Simulation summary

## Ta4Au (space group Fmmm), -3% biaxial strain in the (010) plane, other dimensions held
HSE06 results
N(E) within ~0.2 eV of E_F: 0.652 states/eV per atom
energy difference ΔE with respect to the unstrained lattice: 51.14 meV/atom
half-trace of the in-plane stress tensor (compression negative): -16.40 GPa

## ordered ScCuSTe0.5Se0.5 (space group Cm)
r²SCAN results
conduction-band effective mass: 1.29 m₀

## MgAg4Sn (space group F-43m)
PBEsol results
wavenumber of the lowest-lying optical phonon at the Brillouin zone centre (negative if imaginary): -49.80 cm-1

## AlBAs2 (space group R3m), at 10 gigapascals
r²SCAN results
remark: without LO-TO splitting
highest phonon wavenumber at q = 0 (without LO–TO splitting): 714 cm-1

## K2LiIrCl6 (space group I4/m), on the lattice of Rb2LiIrCl6
PBEsol results
calculated E_g: 1.48 eV

## ZnGeO3 (space group Amm2)
AFQMC results
cohesive energy (E_coh): 4.476 eV/atom

## ScGaO2Se (space group P4mm)
PBEsol results
volume: 14.9 Å^3/atom

## Cs2PoBrCl5 (space group I4mm), biaxially strained by +2% in the (100) plane
PBEsol results
remark: without LO-TO splitting
highest phonon wavenumber at q = 0 (without LO–TO splitting): 271 cm-1

## Sc2SbAsO6 (space group R3m), +0.8% biaxial strain in the (10-10) plane
PBEsol results
remark: without LO-TO splitting
highest phonon wavenumber at q = 0 (without LO–TO splitting): 739 cm-1

## Ba2AgCuP2 (space group P-6m2)
PET-OMat-S (machine-learned potential) results
wavenumber of the lowest-lying optical phonon at the Brillouin zone centre (negative if imaginary): 67.46 cm-1

## α-HfNBr
HSE06+D3(BJ) results
volume: 20.4 Å^3/atom
experiment: volume = 21.12 Å³/atom (diffraction)

## Ru2RhCo (space group P2/m)
SevenNet-l3i5 (machine-learned potential) results
Hill-averaged shear modulus G_H: 82.33 GPa
Young's modulus (Voigt–Reuss–Hill average): 221.9 GPa
Poisson's ratio ν_H in the Hill approximation: 0.348
aggregate compressional wave velocity V_P: 5.568 km/s
transverse acoustic velocity v_T in polycrystalline form: 2.691 km/s
Debye temperature Θ_D from the average sound velocity: 380.2 K

## ordered NaSn0.5Ge0.5I3 (space group R3)
PET-MAD-S 1.6 (machine-learned potential) results
formation energy: -0.96 eV/atom

## B3N2P (space group I-4m2), +4.5% strain applied along the [100] axis
GFN1-xTB (tight binding) results
wavenumber of the lowest-lying optical phonon at the Brillouin zone centre (negative if imaginary): 324.4 cm-1

## BaZn2GeAl (space group I4mm)
r²SCAN results
remark: without LO-TO splitting
highest phonon wavenumber at q = 0 (without LO–TO splitting): 268 cm-1

## AlNbO4 (space group F-43m)
PBE0-1/3 results
calculated direct band gap: 8.122 eV

## Hf2TaNbC4 (space group Cmmm)
TPSS results
N(E) within ~0.2 eV of E_F: 0.284 states/eV per atom

## Cs2La2ZnCdTe6 (space group Amm2)
r²SCAN results
remark: without LO-TO splitting
highest phonon wavenumber at q = 0 (without LO–TO splitting): 184 cm-1

## Hf2GeSb3 (space group P-4m2)
PBEsol results
remark: doubtful
intraband plasma energy for polarisation parallel to the c axis: 2.215 eV
ρ_0λ along c: 49.62 10⁻¹⁶ Ω m²

## Zn2PAt (space group I-42d)
PBEsol results
K_0: 46 GPa

## AlGeP (space group R3m), on the lattice of AlSiP
r²SCAN results
mean distance to the closest neighbouring atom: 2.347 Å
mean distance d_avg of the 4 nearest atoms from the Ge site: 2.388 Å

## Cd4HgSeTe4 (space group I-4m2)
HISS results
calculated E_g: 1.39 eV

## CdI2-type VI2 (space group P-3m1), +1.5% strain applied along the [1-100] axis
GAM results
net magnetization: 1.00 μB per atom

## Ba3Br2Cl4 (space group Amm2)
LDA results
calculated E_g: 4.12 eV

## ordered Si1.5Ge0.5C (space group I-4m2), biaxially strained by -1.5% in the (100) plane
HSE06 results
volume: 13.0 Å^3/atom

## stannite-type Ag2ZnSnS4, biaxially strained by -0.5% in the (110) plane
PBEsol results
remark: without LO-TO splitting
highest phonon wavenumber at q = 0 (without LO–TO splitting): 331 cm-1

## Cs2H2SSe (space group Pm)
SevenNet-l3i5 (machine-learned potential) results
remark: doubtful: it relaxed to a cell whose proportions differ from the given one's by over 8%
Hill-averaged shear modulus G_H: 4.34 GPa
Young's modulus (Voigt–Reuss–Hill average): 11.24 GPa
Poisson's ratio ν_H in the Hill approximation: 0.294
aggregate compressional wave velocity V_P: 2.204 km/s
transverse acoustic velocity v_T in polycrystalline form: 1.190 km/s
Debye temperature Θ_D from the average sound velocity: 121.8 K

## Mg2HgZnS4 (space group P3m1), at 1 GPa
r²SCAN results
calculated direct band gap: 1.607 eV

## RbNaTe (space group P4/nmm)
HSE06 results
calculated E_g: 2.73 eV

## ordered FrCs0.5K1.5Br3 (space group C2/m)
r²SCAN+rVV10 results
conduction-band effective mass: 0.36 m₀

## PrCoSi (space group P4/nmm)
PET-OMat-S (machine-learned potential) results
remark: doubtful: it relaxed to a cell whose proportions differ from the given one's by over 8%
volume: 19.5 Å^3/atom

## CaNi4S4O4 (space group C2/m)
HSE06 results
calculated E_g: 0.00 eV